DFT results

r2SCAN meta-GGA gives B1 CdSe (-1.5% uniaxial deformation along [001]) a density of states within about 0.2 eV of the Fermi energy of 0.168 states/eV per atom, a ⟨vF⟩ of 3.129 10⁵ m/s, a strain energy Es of 1.810 meV atom⁻¹ and a uniaxial stress (+ tensile, − compressive) of -1.566 GPa.
BEEF-vdW gives ordered SnW0.5Mo0.5Se4 (P3m1, no. 156) a density of states within about 0.4 eV of the Fermi energy of 0.280 states/eV per atom.
HSE06 hybrid DFT predicts that ScCr2AlO6 (R3, no. 146) has a lattice parameter a of 5.008 Å, a lattice parameter c of 13.56 Å, a mass per unit volume of 4.599 g cm⁻³ and an average nearest-neighbor distance of 1.941 Å.
WC predicts that MgMn2Hg2Te5 (Cm, no. 8) (cell parameters taken from MgCd2Hg2Te5) has a computed band gap of 0.4 eV.
DFT (PBEsol) gives Pd3Tl2SeS (R3m, no. 160) an enthalpy of formation of -0.4 eV per atom.
DFT (PBEsol) predicts that Nb2Mn (I4/mmm, no. 139) has a B0 of 217 GPa.
SCAN0 gives Cs2MgIBr3 (Immm, no. 71) (at 1.5 GPa) an optical reflectance for 589 nm light of 7.255 %, a real refractive index (589 nm) of 1.737, an extinction coefficient at 589 nm of 0.000, a real refractive index (193 nm) of 2.111 and an extinction coefficient at 193 nm of 0.101.
PET-OMat-S (machine-learned potential) predicts that Cu3AsTe4 (Pmn2_1, no. 31) ((001) plane strained biaxially by +0.75%) has a strain energy Es of 0.809 meV atom⁻¹ and an average in-plane stress (tensile positive) of 0.639 GPa.
DFT (PBEsol) predicts that PbSb2O6-type NiSb2O6 (at 1.5 GPa) has a cell volume per atom of 11 A^3/atom.
PET-OMat-S (machine-learned potential) predicts that TiNb2CoCu6 (P4mm, no. 99) has a Hill shear modulus of 32.81 GPa, a polycrystalline Young's modulus (Hill) of 91.79 GPa, an elastic stiffness coefficient c11 of 163.7 GPa, an elastic stiffness coefficient c12 of 156.7 GPa, an elastic stiffness coefficient c13 of 141.0 GPa and an elastic stiffness coefficient c33 of 161.5 GPa.
HSE06@PBE gives montroydite (HgO) (Pnma, no. 62) a computed Eg (direct) of 2.634 eV.
PET-OMat-S (machine-learned potential) predicts that Mo2Ir3Ni3 (P-6m2) has an elastic stiffness coefficient c44 of 107.2 GPa, a Poisson's ratio from the Hill-averaged bulk and shear moduli of 0.301, a longitudinal sound velocity vl (polycrystalline) of 5.525 km s⁻¹, a vt (polycrystal) of 2.945 km s⁻¹ and an elastic Debye temperature θD of 411.9 K.
DFT (PBEsol) gives CaCdPH (R-3m, no. 166) (cell parameters taken from CaZnPH) (remark: doubtful: the gap is so narrow that the bands may be inverted) a hole effective mass (harmonic mean over directions) of 0.234 m_e.
PBEsol+U predicts that rutile VO2 (P4_2/mnm, no. 136) (+1.5% uniaxial deformation along [110]) has a density of states within about 0.2 eV of the Fermi energy of 0.530 states/eV per atom, a spin polarization ratio near the Fermi energy of 100 % and a maximum site-projected spin moment of 1.200 Bohr magnetons.
Measurements on NbO2 (I41/a) find a volume of 11.72 Å³/atom (diffraction). DFT (PBEsol) gives NbO2 (Pa-3) a cell volume per atom of 11 A^3/atom.
DFT (PBEsol) predicts that LaAg5Se4 (C2/m) has an enthalpy of formation of -0.5 eV per atom.
PET-MAD-S 1.6 (machine-learned potential) predicts that CsTcF6 (R-3m, no. 166) has a cell volume per atom of 18 A^3/atom.
r2SCAN meta-GGA gives ReNiSn (P-43m, no. 215) (at 15 GPa) a net magnetic moment μ of 0.2 μ_B/atom.
rVV10 gives C4H5N3O2 (P1, no. 1) (+2% uniaxial deformation along [010]) (remark: doubtful) a CBM effective mass of 3.16 m_e.
SevenNet-0 (machine-learned potential) predicts that PuGa (I4/mmm, no. 139) (+0.75% uniaxial deformation along [110]) (remark: doubtful) has a strain energy Es of 0.360 meV atom⁻¹ and a uniaxial stress (+ tensile, − compressive) of 0.667 GPa.
PET-MAD-S 1.6+D3(BJ) (machine-learned potential) gives Se2Te (C2) (remark: doubtful: it relaxed to a cell whose proportions differ from the given one's by over 8%) a cell volume per atom of 29 A^3/atom.
PET-MAD-S 1.6 (machine-learned potential) gives CdPb2Sn3Te5Se (Cm, no. 8) a cell volume per atom of 32 A^3/atom.
OFR2 gives ordered LaAl0.75In0.25 (C2/m, no. 12) a density of states within about 0.2 eV of the Fermi energy of 0.551 states/eV per atom.
PBEsol0 gives KBaAgHfS4 (P-42c, no. 112) a computed Eg (direct) of 3.238 eV and a median of the energy distribution of optical transitions of 7.471 eV.
DFT-LDA gives Sc4BiSe3 (Pmmm, no. 47) (remark: doubtful: it includes the strain energy of another functional's geometry) an enthalpy of formation of -1.5 eV per atom.
r2SCAN meta-GGA predicts that NiMoO3 (R-3, no. 148) has an enthalpy of formation of -1.6 eV per atom.
Experiment gives unstrained Ge (Fd-3m) a hole mass of 0.28 m_e (298 K). DFT (PBEsol) predicts that ST12 Ge ((001) plane strained biaxially by -0.5%) has a hole effective mass (harmonic mean over directions) of 0.167 m_e, a strain energy Es of 0.518 meV atom⁻¹ and an average in-plane stress (tensile positive) of -0.792 GPa.
As measured, unstrained Al2Se3 (defect wurtzite, P63mc) has a band gap of 3.1 eV (300 K). HSE06 hybrid DFT gives Al2Se3 (Pna2_1, no. 33) (+1.6% uniaxial deformation along [100]) a computed Eg (direct) of 1.806 eV.
PET-OMat-S (machine-learned potential) gives ordered In0.8Ga0.2As0.2Sb0.8 (Imm2, no. 44) ((001) plane strained biaxially by -0.8%) a strain energy Es of 0.767 meV atom⁻¹ and an average in-plane stress (tensile positive) of -0.459 GPa.
WC gives Sc4SiTe3 (Pm-3m, no. 221) a computed band gap of 0.0 eV.
HSE06 hybrid DFT gives Cs2HfCl4Br2 (C2/m, no. 12) a computed Eg (direct) of 5.091 eV.
DFT (PBEsol) gives CoCu2Al4 (C2/m, no. 12) ((001) plane strained biaxially by +3%) a cell volume per atom of 13 A^3/atom.